When austenitic Ni2MnGa (+1% equibiaxial strain in (001)) is calculated with GGA-PBE, the mass per unit volume is 8.199 g/cm^3, the average distance from each atom to its closest neighbor is 2.516 angstrom, the minimum first-shell distance around Ga is 2.516 angstrom, the maximum distance from Ga to its first-shell neighbors is 2.516 angstrom and the strain perpendicular to the (001) plane is -1.908 %. Measurements on unstrained Ni2MnGa (L2_1, Fm-3m) find a density of 8.14 g/cm³ (powder, X-ray density from cell with a = 5.823 A, X-ray diffraction).
We ran PET-OMat-S (machine-learned potential) on Ni3CuAl4 (P4/mmm, tetragonal) (uniaxially strained by +1.5% along [001]) and found that its mean atomic volume is 12 Å3/atom.
When TiTaAl2 (Amm2, orthorhombic) (+2% equibiaxial strain in (010)) is calculated with LDA, the density of states within about 0.4 eV of the Fermi energy is 0.676 states/eV per atom.
We ran GGA-PBEsol on PZT 50/50 (Pmm2, orthorhombic) ((001) biaxial strain, ε∥ = -2.25%, ε⊥ = 0) and found that its average distance from each atom to its closest neighbor is 2.020 angstrom, its minimum first-shell distance around O is 1.769 angstrom and its maximum distance from O to its first-shell neighbors is 2.065 angstrom.
When NiZnSe2 (R-3m) (-0.8% biaxial strain in the (0001) plane) is calculated with GGA-PBE (remark: without LO-TO splitting), the maximum zone-center phonon frequency (no LO-TO splitting) is 200 cm⁻¹.
When a 2D slab of HfSeTe (at the lattice parameters of WSeTe) is calculated with PW91, the density of states within about 0.2 eV of the Fermi energy is 0.806 states/eV per atom.
When Pb3HfTi2O9 (Cmmm, orthorhombic) is calculated with SevenNet-l3i5 (machine-learned potential), the lowest zone-centre optic mode frequency (negative when imaginary) is -195.8 cm⁻¹.
We ran GGA-PBE on CoAgAl (I4mm, tetragonal) and found that its a-axis lattice constant is 2.922 angstrom, its unit cell dimension c is 9.833 angstrom, its mass per unit volume is 7.666 g/cm^3, its average distance from each atom to its closest neighbor is 2.518 angstrom, its minimum first-shell distance around Al is 2.397 angstrom and its maximum distance from Al to its first-shell neighbors is 2.397 angstrom.
We ran PBEsol+SOC on CsKMgS2 (P-4m2, tetragonal) (remark: doubtful) and found that its hole effective mass (harmonic mean over directions) is 2.495 m_e.
When L10 CoPt (P4/mmm, tetragonal) is calculated with GGA-PBEsol (remark: without LO-TO splitting), the maximum zone-center phonon frequency (no LO-TO splitting) is 225 cm⁻¹.
We ran GGA-PBEsol on AlSb (Immm) and found that its density of states within about 0.4 eV of the Fermi energy is 0.339 states/eV per atom and its relative energy vs. the sphalerite-type polymorph is 149.2 meV per atom.
When B2 FeRh (Pm-3m) is calculated with MS2, the net magnetization is 2.2 μ_B/atom. As measured, FeRh (Pm-3m) has a saturation moment per atom of 1.85 μB (CsCl-type, polycrystal, 52.0 at.% Rh; high-temperature ferromagnetic phase, extrapolated to 0 K, magnetization).
When a 2D slab of BiGaTe3 (at the lattice parameters of BiSbTe3) is calculated with WC (remark: doubtful), the CBM depth below vacuum is 4.4 eV.
When ScLuO3 (P3m1, trigonal) (under 10 GPa pressure) is calculated with PW91, the calculated smallest direct gap is 4.067 eV.
When Lu3Mn3Ga2Si (P-6, hexagonal) (spin-paired calculation) is calculated with GGA-PBEsol, the density of states within about 0.4 eV of the Fermi energy is 1.198 states/eV per atom and the energy relative to the FM-initialized state is 292.0 meV per Mn atom.
We ran PBE+D3(BJ) on In2SeS (Cm) (Cm order with 50% unlike pairs) and found that its ΔHf is -0.5 eV atom⁻¹.
When TaMnNiAl (F-43m, cubic) is calculated with LDA, the mean atomic volume is 13 Å3/atom.
We ran GFN1-xTB (tight binding) on GeSi2N4 (P21/m, monoclinic) (-3% equibiaxial strain in (001)) and found that its hole effective mass (harmonic mean over directions) is 2.339 m_e, its strain energy is 20.76 meV per atom and its mean in-plane stress (negative in compression) is -9.641 GPa.
When Co2PtNiAl4 (P4/mmm, tetragonal) is calculated with GGA-PBEsol, the ΔHf is -0.7 eV atom⁻¹.
We ran GGA-PBEsol on strontium nitride chloride (R-3m, rhombohedral) and found that its a-axis lattice constant is 3.853 angstrom, its unit cell dimension c is 20.95 angstrom, its mass per unit volume is 4.155 g/cm^3, its average distance from each atom to its closest neighbor is 2.721 angstrom, its minimum first-shell distance around Cl is 3.096 angstrom and its maximum distance from Cl to its first-shell neighbors is 3.096 angstrom. When it is measured, a = 3.889, c = 20.898 Å (diffraction).
We ran GGA-PBE on calcite CaCO3 (R-3c) and found that its mass per unit volume is 2.615 g/cm^3, its average distance from each atom to its closest neighbor is 1.517 angstrom, its a-axis lattice constant is 5.054 angstrom, its unit cell dimension c is 17.25 angstrom and its average Ca-site bond length (6 nearest neighbors) is 2.387 angstrom. In the lab, it shows a density of 2.71 g/cm³ (trigonal (marble)) and a = 4.988, c = 17.052 Å (calcite, 298 K, powder XRD).
When In2NAs (R3m, rhombohedral) is calculated with GGA-PBE, the mean atomic volume is 22 Å3/atom.
We ran GGA-PBE on LuYTi2O6 (P4/mmm, tetragonal) and found that its mass per unit volume is 6.542 g/cm^3, its average distance from each atom to its closest neighbor is 2.092 angstrom, its a-axis lattice constant is 5.470 angstrom, its unit cell dimension c is 3.866 angstrom and its average Ti-site bond length (6 nearest neighbors) is 1.934 angstrom.
When BaMn2Sb2 (I4/mmm) is calculated with LDA, the net magnetization is 0.0 μ_B/atom.